Calculated properties

1. HfAu4 (I4/m, No. 87): DFT-PBEsol enthalpy of formation -0.4 eV atom⁻¹
2. MnFe15 (Pm-3m, No. 221): DFT (r2SCAN) enthalpy of formation 0.0 eV atom⁻¹
3. Re2MoSe2Te4 (P3m1, No. 156): rVV10 enthalpy of formation 0.1 eV atom⁻¹
4. Mn2Ge (P63/mmc, No. 194), FM state: BEEF-vdW enthalpy of formation -0.1 eV atom⁻¹
5. Cu8Ge (I4/mmm, No. 139): SevenNet-0 (machine-learned potential) enthalpy of formation 0.0 eV atom⁻¹
6. BiMoN2 (R-3m, No. 166): MACE-MPA-0 (machine-learned potential) (remark: doubtful: it relaxed to a cell whose proportions differ from the given one's by over 8%) enthalpy of formation 0.4 eV atom⁻¹
7. NiCuIn2 (P-6m2, No. 187): DFT-PBEsol enthalpy of formation 0.1 eV atom⁻¹
8. AgInTeS (I212121, No. 24): DFT (r2SCAN) enthalpy of formation -0.4 eV atom⁻¹
9. Fe2Au6Li (C2/m, No. 12): MACE-MPA-0 (machine-learned potential) enthalpy of formation 0.0 eV atom⁻¹
10. iridium monosilicide (P21/c, No. 14): r²SCAN+D3(BJ) (remark: doubtful: it includes the strain energy of another functional's geometry) enthalpy of formation -0.7 eV atom⁻¹; vs measured: IrSi (Pnma): formation enthalpy -129 kJ/mol, or -0.667 eV per atom
11. TiNb5Al2 (P-4m2, No. 115): AM05 enthalpy of formation -0.2 eV atom⁻¹
12. YAlB2O6 (R-3, No. 148): DFT (r2SCAN) enthalpy of formation -3.2 eV atom⁻¹
13. MoIrNi (P21/m, No. 11): vdW-DF-C09 enthalpy of formation -0.3 eV atom⁻¹
14. Ni2Co4Pd (R3m, No. 160): MACE-MPA-0 (machine-learned potential) enthalpy of formation 0.1 eV atom⁻¹
15. LaSn (Pm-3m, No. 221): BEEF-vdW enthalpy of formation -0.6 eV atom⁻¹
16. SrNi4O8 (R-3m): hybrid DFT (HSE06) (remark: doubtful: it includes the strain energy of another functional's geometry) enthalpy of formation -1.3 eV atom⁻¹
17. Li3MgW2Pd18 (I4mm, No. 107): DFT-PBEsol enthalpy of formation -0.2 eV atom⁻¹
18. Hf4Fe3Co (Pmmm, No. 47): DFT-PBEsol enthalpy of formation -0.4 eV atom⁻¹
19. V2Pd3Au3 (Fmmm, No. 69): OFR2 enthalpy of formation -0.1 eV atom⁻¹
20. Y2InGaAl3As7 (Cm, No. 8): DFT (r2SCAN) enthalpy of formation -0.7 eV atom⁻¹
21. WTe2 (P63mc): rev-vdW-DF2 enthalpy of formation 0.1 eV atom⁻¹; vs measured: WTe2 (Pmn21): formation enthalpy -38 kJ/mol, or -0.131 eV/atom (single crystal, 298.15 K, fluorine combustion calorimetry)
22. ScVCu4Ga2 (P4/mmm, No. 123): MACE-MPA-0 (machine-learned potential) (remark: not the ground state) enthalpy of formation -0.1 eV atom⁻¹
23. CoPd3Sn4 (P-3m1): DFT (r2SCAN) enthalpy of formation -0.3 eV atom⁻¹
24. CaPdAlGe (R3m, No. 160): DFT-PBEsol enthalpy of formation -0.6 eV atom⁻¹